First-principles data

PBEsol, on the structure from PBE0 gives CaNb2O4 (Pbcm) an electronic dielectric constant calculated with PBEsol of 8.27.

r2SCAN+rVV10 predicts that Ag2HgSiTe4 (I-4) has a mass per unit volume of 6.39 g/cm^3, a signed distance to the hull of all other phases (positive above) of 10 meV per atom and a cohesive energy per atom of 2.84 eV atom⁻¹.

r²SCAN gives Ni2Se (P4/nmm) a volume of 12.9 Å^3/atom.

HSE06 predicts that zinc oxide has a lattice thermal conductivity along the most conductive direction at 300 K from the Boltzmann transport equation with HSE06 of 58.56 W/(m K).

r²SCAN gives ordered Hg0.5Zn0.5Te0.5S0.5 (R3m) (remark: without scattering by electrons) a κL along a at 300 K (BTE, r2SCAN) of 2.33 W/(m K), a b-axis κl at T = 300 K obtained by solving the BTE with the r²SCAN functional of 2.33 W/(m K), a c-axis lattice thermal conductivity at 300 K from the Boltzmann transport equation with r2SCAN of 1.30 W/(m K), a Tr(κL)/3 of the isotopically pure material at 300 K (BTE, r2SCAN functional) of 2.01 W/(m K) and a lattice contribution to the thermal conductivity at 300 K, maximized over direction (Boltzmann equation, r2SCAN functional) of 2.33 W/(m K).

r2SCAN+rVV10 gives AlCuSe4Zn2(1 0 2) surface (I-42m) a specific surface energy of 0.62 J/m².

r²SCAN predicts that Fe5Co2 (R-3m) has a second-largest principal plasma energy ħω_p as a fraction of the largest of 1, a flat-surface absorptance averaged over the solar spectrum of 38 %, a visible light transmittance of a film 10 nm thick of 24 %, a localised surface plasmon Q factor (−ε1/ε2) for 633 nm light of 0.09, an optical reflectivity at a wavelength of 633 nm of 54 % and a polarization contrast in reflectance at 633 nm of 3 points.

r²SCAN gives AlF3 (Cmcm) an ion-clamped dielectric constant (r²SCAN) of 1.80.

r2SCANh predicts that BaAg2SnS4 (I222) has a theoretical minimum vertical gap between the valence and conduction bands of 1.99 eV, a theoretical E_gap with SO coupling of 1.41 eV, a mass per unit volume of 4.91 g/cm^3 and a signed distance to the hull of all other phases (positive above) of -53 meV per atom. Experiment gives it a band gap of 1.88 eV (orthorhombic, single crystal) and a density of 4.99 g/cm³ (orthorhombic, single crystal, X-ray density).

HSE06, with a core hole gives Ruddlesden–Popper O7Sr3Ti2 a spread of O 1s binding energies across sites (HSE06) of 0.44 eV.

Meep, on r2SCAN gives Nd3Mg4Ge (I4/mcm) a dense-line contrast of the mask of 93.4 % and a mask ΔBF between two pitches of 16.1 nm.

r²SCAN gives ordered Ta0.5Nb0.5(1 0 0) surface (Pm-3m) a specific surface energy of 2.55 J/m².

r²SCAN gives half-Heusler HfNiSn (F-43m) a κL along a at 300 K (BTE, r2SCAN) of 19.07 W/(m K), a b-axis κl at T = 300 K obtained by solving the BTE with the r²SCAN functional of 19.07 W/(m K), a c-axis lattice thermal conductivity at 300 K from the Boltzmann transport equation with r2SCAN of 19.07 W/(m K), a thermal-conductivity-weighted median phonon mean free path at 300 K from r2SCAN BTE calculations of 74.9 nm, a Tr(κL)/3 of the isotopically pure material at 300 K (BTE, r2SCAN functional) of 19.98 W/(m K) and a four-phonon scattering rate of heat-carrying phonons normalized to their total rate at 300 K (Boltzmann equation, r2SCAN functional) of 3.4 %. Experiment gives it a thermal conductivity of 12 W/(m K) (300 K).

the Boltzmann equation for a metal (on r2SCAN's electron-phonon coupling, with PBEsol's spin-orbit correction) predicts that Rh5Pt4 (I4/mmm) has an electron MFP at 300 K (r²SCAN, incl. SOC correction if any) of 3.6 nm, a r2SCAN electron-phonon resistivity at 300 K, SOC-corrected where applicable of 16.51 μΩ·cm, an electrical resistivity of a square nanowire 8 nm wide at 300 K (r2SCAN, with any SOC correction) of 22.7 μΩ·cm, a Drude relaxation time at 300 K (r2SCAN, with any spin-orbit correction) of 8.6 fs, a ratio of the resistivity along the least conductive direction to that along the most conductive of 1.04 and an electrical resistivity due to phonon scattering at 300 K along the least resistive direction of 16.14 μΩ·cm.

r2SCAN+U predicts that ClSSr (Immm) has a modulus of elasticity in shear of 14 GPa and a tensile modulus of 37 GPa.

r2SCAN+rVV10 predicts that ordered Mg0.5Zn0.5Ag (Fm-3m) has a mass per unit volume of 7.78 g/cm^3, a signed distance to the hull of all other phases (positive above) of 3 meV per atom, a cohesive energy per atom of 2.59 eV atom⁻¹ and a N(EF) of 0.25 per eV per atom.